Simulation summary

- L12-ordered Pt3Co: MS2 unit-cell edge length a 3.843 Å [expt.: a = 3.831 Å (ordered Cu3Au type)]
- SnGa2GeS6 (Fdd2): vdW-DF3-opt2 unit-cell edge length a 7.212 Å, b 45.097 Å, unit-cell parameter c 11.615 Å [expt.: a = 7.229, b = 45.366, c = 11.607 Å (298 K, diffraction, on the paper's own axes)]
- SrGa2S4 (strontium thiogallate) (Fddd): HSE06 unit-cell edge length a 12.263 Å, b 20.624 Å, unit-cell parameter c 21.113 Å [expt.: a = 12.222, b = 20.501, c = 20.843 Å (orthorhombic layered, single crystal, 293 K, Fddd setting, single-crystal XRD, on the paper's own axes)]
- tetragonal barium titanate (P4mm): r2SCAN0 unit-cell edge length a 3.946 Å, unit-cell parameter c 4.090 Å [expt.: a = 3.996, c = 4.03 Å (tetragonal perovskite, polycrystal, XRD)]
- Sc5Ga3 (P63/mcm): revTPSS unit-cell edge length a 8.047 Å, unit-cell parameter c 5.871 Å [expt.: a = 8.067, c = 6.036 Å (Si3Mn5 type)]
- anti-La2O3-type Mg3Sb2: r2SCAN unit-cell edge length a 4.568 Å, unit-cell parameter c 7.258 Å [expt.: a = 4.563, c = 7.234 Å (300 K, synchrotron powder XRD)]
- cyclohexasulfur (sulfur): revTPSS (remark: it relaxed far from the starting structure) unit-cell edge length a 11.070 Å, unit-cell parameter c 6.201 Å [expt.: a = 10.818, c = 4.28 Å]
- ferberite (FeWO4) (P2/c): HSE06 unit-cell edge length a 4.752 Å, b 5.725 Å, unit-cell parameter c 4.967 Å, interaxial angle β 89.76 degrees [expt.: a = 4.742, b = 5.716, c = 4.971 Å (single crystal, 300 K, single-crystal XRD, on the paper's own axes)]
- triclinic silver dimolybdate: HSE06+D3 unit-cell edge length a 6.025 Å, b 7.528 Å, unit-cell parameter c 7.637 Å, unit cell angle ∠(b, c) 110.98 degrees, interaxial angle β 92.78 degrees, γ 113.25 degrees [expt.: a = 6.095, b = 7.501, c = 7.681 Å (single crystal, single-crystal XRD, on the paper's own axes)]
- CoLaGe3 (I4mm): r2SCAN unit-cell edge length a 4.342 Å, unit-cell parameter c 9.855 Å [expt.: a = 4.351, c = 9.872 Å (tetragonal BaNiSn3 type, 300 K, powder X-ray diffraction)]
- millerite (nickel(II) sulfide): vdW-DF2 unit-cell edge length a 9.919 Å, unit-cell parameter c 3.280 Å [expt.: a = 9.62, c = 3.149 Å (millerite, 298 K, X-ray powder diffraction)]
- MnPSe3 (R-3): HSEsol unit-cell edge length a 6.328 Å, unit-cell parameter c 20.696 Å [expt.: a = 6.387, c = 19.996 Å (rhombohedral layered van der Waals, hexagonal setting, diffraction)]